Computed values

With HSE, we obtain for AgINi₂O₆ [R3] (+2% (0001) biaxial strain) (remark: not the ground state) a calculated band gap of 2.11 eV.
With WC, we obtain for BiGaO₄ [Cmmm] an E_form of -1.20 eV/atom.
With PET-MAD-S 1.6 (machine-learned potential), we obtain for Hg₂STe₂Zn [I4̄m2] (remark: without LO-TO splitting) a top zone-centre optical mode of 223 1/cm.
With HSEsol, we obtain for AlV₃ [P4/mmm] a volume per atom of 13.2 A^3/atom.
With PET-OMat-S (machine-learned potential), we obtain for FeLa₂RuSi₄ [Amm2] (remark: without LO-TO splitting) a top zone-centre optical mode of 427 1/cm.
With GGA-PBEsol, we obtain for Cu₂MgS₂SeSiTe [Cc] a mean density of states in a window of roughly ±0.4 eV centred on E_F of 0.382 states/eV per atom.
Calculations on CoPd₃Pt₁₂ [P4/mmm] with SOGGA yield a mean density of states in a window of roughly ±0.4 eV centred on E_F of 1.424 states/eV per atom, a spin polarization near E_F of -11.88 % and a maximum site-projected spin moment of 2.068 μB.
With r²SCAN, we obtain for VMo3B4 [Pm] a volume per atom of 10.0 A^3/atom.
Calculations on Ca₆O₇SV [F4̄3m] with LAK (remark: doubtful: the average over energy may be far from the value at the Fermi level itself, and can even change the other way) yield a mean density of states in a window of roughly ±0.4 eV centred on E_F of 0.274 states/eV per atom.
With r²SCAN, we obtain for Co₃Ga₂Mn [P3̄m1] a magnetization M of 0.82 μ_B/atom.
With SG4, we obtain for Ag₄Si₂Sr₃ [C2/m] a calculated band gap of 0.00 eV.
Calculations on FeSbTe [P2₁/c] ([100] axis strained by +2.25%, remaining dimensions unchanged) with AM05 yield a calculated band gap of 0.42 eV.
Calculations on Br₂IV [Ama2] (↑↓↑↓ spin order) with r2SCAN+D3(BJ) yield a magnetization M of 0.00 μ_B/atom.
With MACE-MPA-0 (machine-learned potential), we obtain for Ge₂O₁₂Y₅ [C2/m] a bulk modulus K of 148 GPa.
Calculations on Au₅Mg₃PdZn₃ [Imm2] (uniaxially strained by +1.5% along [100]) with CHGNet 0.3.0 (machine-learned potential) yield a volume per atom of 16.8 A^3/atom.
Calculations on Cl₇FeTe [P1] with PET-OMat-S+D3(BJ) (machine-learned potential) yield a volume per atom of 28.3 A^3/atom. Experiment gives Cl7FeTe (P1) a volume of 29.35 Å³/atom (diffraction).